When triclinic AgGeLiO2 (P1, #1) is calculated with r²SCAN, the formation energy is -1.51 eV atom⁻¹.
When B14Se5 (P21/m) is calculated with HSE, the calculated bandgap energy is 2.98 eV.
When rhombohedral AlGaO3 (R3c, #161) is calculated with r²SCAN, the bulk modulus K is 244 GPa.
When orthorhombic CSn4 (Pmma, #51) is calculated with r²SCAN, the formation energy is 0.36 eV atom⁻¹.
When NiSb3O6 (P1) is calculated with r²SCAN+U+rVV10 (remark: the magnetic order is undecided), the net magnetization is 0.05 μB per atom.
When triclinic AgCu3O2P (P1, #1) is calculated with r²SCAN+rVV10, the mean atomic volume is 13.0 Å^3/atom.
When SnGe2Sb (C2/m) is calculated with r²SCAN+rVV10, the formation energy is 0.04 eV atom⁻¹.
When cubic Mn12N5Ti12 (F-43m, #216) is calculated with GGA-PBEsol, the net magnetization is 0.07 μB per atom.
When tetragonal Al4CuMnTi2 (P4/mmm, #123) is calculated with GGA-PBEsol, the D_calc is 4.65 g/cm3, the ΔE vs. competing phases is 73 meV per atom and the electronic DOS g(E_F) is 0.73 per eV per atom.
When Heusler Co2SnTi (Fm-3m, #225) is calculated with GGA-PBEsol, the mean atomic volume is 13.5 Å^3/atom. When it is measured, the volume is 13.91 Å³/atom (diffraction).
When Co3MnSe4 (P-3m1) is calculated with r²SCAN+rVV10, the net magnetization is 1.08 μB per atom.
We ran r²SCAN on skutterudite As3Co and found that its bulk modulus K is 124 GPa. In the lab, it shows a bulk modulus of 101 GPa (skutterudite).
When PdGa2O3 (P21/m) is calculated with r²SCAN (remark: the magnetic order is undecided), the max. atomic moment is 0.44 Bohr magnetons, the μ_0M_s is 0.07 T, the absolute spin polarisation at the Fermi level is 59 % and the energy by which FM order is favored over the best competing order is 0.0 meV per magnetic atom.
When tetragonal InNiO3 (P4/mbm, #127) is calculated with r²SCAN+U, the max. atomic moment is 1.12 Bohr magnetons, the μ_0M_s is 0.23 T, the absolute spin polarisation at the Fermi level is 100 % and the energy by which FM order is favored over the best competing order is 54 meV per magnetic atom.
When the (110) surface of Fe5Si3 (P4/mmm) is calculated with r²SCAN, the E_surf is 1.52 J m-2.
When orthorhombic BN5Zr3 (Pmmm, #47) is calculated with r²SCAN, the formation energy is -1.49 eV atom⁻¹.
When trigonal N8O22Pt (P-3, #147) (no spin) is calculated with r²SCAN+rVV10, the D_calc is 2.74 g/cm3 and the cohesion energy is 3.71 eV atom⁻¹.
We ran r²SCAN on monoclinic Be2Na2O4Zn (Cm, #8) and found that its net magnetization is 0.00 μB per atom.
When tetragonal As2MgMn2Ni (P-4m2, #115) is calculated with r²SCAN, the mean atomic volume is 17.1 Å^3/atom.
When MgBeH4 (Pnma) is calculated with r²SCAN, the bulk modulus K is 24 GPa.
When orthorhombic OSi (Pnma, #62) is calculated with r²SCAN+rVV10, the calculated bandgap energy is 0.00 eV.
We ran GGA-PBEsol on Ni23P6 (Fm-3m) and found that its max. atomic moment is 0.55 Bohr magnetons, its μ_0M_s is 0.00 T, its absolute spin polarisation at the Fermi level is 0.00 % and its energy by which FM order is favored over the best competing order is -5 meV per magnetic atom.
When monoclinic B3HO5 (P21, #4) is calculated with HSE, the calculated bandgap energy is 9.89 eV.
We ran HSE on SrHgTa2O7 (Imma) and found that its calculated minimum direct band gap is 4.59 eV, its D_calc is 8.61 g/cm3 and its ΔE vs. competing phases is -10 meV per atom.